DFT results

formula; space group; system; functional; remark; result; experiment
Cu3KS2; P-3m1; -; PBEsol; -; "single-crystal elastic constant C13 13.01 GPa; single-crystal elastic constant C33 18.22 GPa; single-crystal elastic constant C44 13.97 GPa; VRH Poisson's ratio 0.253; polycrystalline longitudinal elastic wave velocity vl 3.117 km/s; transverse acoustic velocity vT in polycrystalline form 1.794 km/s"; -
In2S3; R-3m; -; rVV10; doubtful: it relaxed to a cell whose proportions differ from the given one's by over 8%; lowest Γ-point phonon frequency excluding acoustic modes (imaginary reported as negative) -94.25 cm^-1; -
Hg2Zn2STe3; R3m; -; MACE-MPA-0 (machine-learned potential); -; formation energy from the elements -0.33 eV/atom; -
TaHfLaO6; P4_2nm; -; r2SCAN; -; formation energy from the elements -3.48 eV/atom; -
TeAsBr; P3m1; -; r2SCAN; -; conduction-band effective mass 0.24 mₑ; -
LuSi2TaO8; I-4m2; -; r2SCAN; -; conduction-band effective mass 2.02 mₑ; -
Cu2MgGeSe4; I-42m; -; LDA; -; cell volume per atom 21.7 Å^3/atom; -
Pt2MnMg; Pmmm; -; HSE12; -; magnetization M 0.00 Bohr magnetons per atom; -
ZnMg3Si2O8; R-3m; -; r2SCAN; -; cell volume per atom 9.4 Å^3/atom; -
HfSi7; Fm-3m; -; PET-OMat-S (machine-learned potential); without LO-TO splitting; highest Γ-point phonon frequency 312 cm^-1; -
Se2S; C2; (010)-plane biaxial strain: +1.2%; r2SCAN+D3(BJ); -; cell volume per atom 26.5 Å^3/atom; -
Ta3NbN4O4; P1; -; r2SCAN+D3(BJ)-ATM; doubtful: it includes the strain energy of another functional's geometry; formation energy referenced to the P21/c phases of TaNO and NbNO 0.261 meV atom⁻¹; -
Co3Pt; Pm-3m; -; LDA; -; lowest Γ-point phonon frequency excluding acoustic modes (imaginary reported as negative) 124.3 cm^-1; -
ZrO2; P4_2/nmc; -; PBEsol; without LO-TO splitting; highest Γ-point phonon frequency 640 cm^-1; highest zone-centre phonon = 648 cm⁻¹ (tetragonal, powder, Raman spectroscopy)
MoNbCN; R3m; -; HSE06; -; lowest Γ-point phonon frequency excluding acoustic modes (imaginary reported as negative) 166.3 cm^-1; -
Cs2Se; Fm-3m; at the lattice parameters of Cs2S; PBEsol; -; computed electronic band gap 2.02 eV; -
Ge5SSe2Te2; R3m; -; r2SCAN; doubtful: the gap is so narrow that the bands may be inverted; conduction-band effective mass 0.24 mₑ; -
GaSnAgF6; P312; at 5 GPa; DD-r2SCANH; -; computed minimum direct energy gap 5.776 eV; -
Be2BaP2; P-3m1; -; HSE06; -; computed electronic band gap 0.62 eV; -
GeSiC; Imm2; [100] axis strained uniaxially by -3%; vdW-DF3-opt2; -; "electronic density of states near the Fermi level (within about 0.2 eV) 0.205 states/eV per atom; E(ε) − E(0) 6.038 meV atom⁻¹; applied uniaxial stress (σ > 0 for tension) -2.803 GPa"; -
Na2Bi2O2SSe; P4mm; -; r2SCAN+D4; -; cell volume per atom 19.0 Å^3/atom; -
In2GaAsBi2; Cm; on the lattice of In2GaAsSb2; PBEsol; -; electronic density of states near the Fermi level (within about 0.2 eV) 0.381 states/eV per atom; -
Ag2LuLaO2; Imma; -; rev-vdW-DF2; doubtful: it includes the strain energy of another functional's geometry; formation energy from the elements -2.10 eV/atom; -
TiGeO4; I-4m2; (001)-plane biaxial strain: -2%; r2SCAN; without LO-TO splitting; highest Γ-point phonon frequency 819 cm^-1; -